With DFT (PBE), we obtain for a free-standing 2D crystal of hafnium(IV) sulfide (HfS2) (uniaxial strain εxx = +1%, x ∥ shortest lattice vector) a calculated smallest direct gap of 2.034 eV.

Calculations on Zr2Al2O7 (space group #12) with r2SCAN meta-GGA (remark: doubtful) yield a lattice constant a of 7.569 Å, a lattice constant b of 7.301 Å, a lattice constant c of 5.233 Å, a β of the conventional cell of 107.5 ° and a mean distance from the Zr site to its 7 nearest neighbours of 2.235 Å.

Calculations on hexagonal BaTiO3 (space group P63/mmc) with DFT (PBE) yield a lattice constant a of 5.763 Å, a lattice constant c of 14.05 Å, a density of 5.750 g/cm³, a mean distance to the nearest neighbour of 2.154 Å, a shortest distance from Ti to its first shell of neighbours of 1.967 Å and a longest distance from Ti to its first shell of neighbours of 2.010 Å. Experiment gives BaTiO3 (P63/mmc) a = 5.735, c = 14.05 Å (hexagonal) and a density of 5.806 g/cm³ (hexagonal).

Calculations on MoWS2Se2 (space group #187) (ε_biax = -1.5% in the (0001) plane) with GFN1-xTB (tight binding) (remark: doubtful: it relaxed to a cell whose proportions differ from the given one's by over 8%) yield a lowest optical phonon at the zone centre (negative if imaginary) of 26.10 cm⁻¹.

With DFT (PBE), we obtain for Zr2CaSrO6 (space group #44) a formation energy of -3.29 eV per atom.

Calculations on wurtzite GaN (space group P63mc) (+3% biaxial strain in the (11-20) plane) with GFN1-xTB (tight binding) yield a volume of 13.5 Å³ per atom. When unstrained GaN (P63mc) is measured, the volume is 11.52 Å³/atom (diffraction).

Calculations on a free-standing 2D crystal of PtSnSe4 with HSE06 hybrid DFT yield an electron affinity of 4.53 eV.

With rVV10, we obtain for ZnSiSe3 (space group Cm) (at 1 GPa) a longest distance from Si to its first shell of neighbours of 2.531 Å and a change in volume of -3.749 %.

With HSE06 hybrid DFT, we obtain for WMoSe3Te (space group P3m1) (+2% biaxial strain in the (0001) plane) a calculated smallest direct gap of 0.895 eV.

Calculations on Co2RhTa (space group #123) with PET-OMat-S (machine-learned potential) yield a volume of 13.0 Å³ per atom.

With DFT-LDA, we obtain for AlFe6Zr4Sb (space group #164) (antiferromagnetic order between adjacent (0001) planes) a volume of 14.4 Å³ per atom.

Calculations on AlB3N4 (space group #44) (pressurized to 1.5 GPa) with PBEsol+D3(BJ) yield a calculated band gap of 2.06 eV.

With PET-OMat-S (machine-learned potential), we obtain for AlBP2 (space group #115) a formation energy of -0.27 eV per atom.

With HSE06@PBE, we obtain for NbTaY2O8 (space group #3) a calculated smallest direct gap of 5.837 eV.

With Tersoff (force field), we obtain for SiGe (space group #11) (ε_biax = +1% in the (001) plane) a lowest optical phonon at the zone centre (negative if imaginary) of 124.9 cm⁻¹.

Calculations on AlV (space group #187) with PET-OMat-S (machine-learned potential) yield a volume of 14.6 Å³ per atom.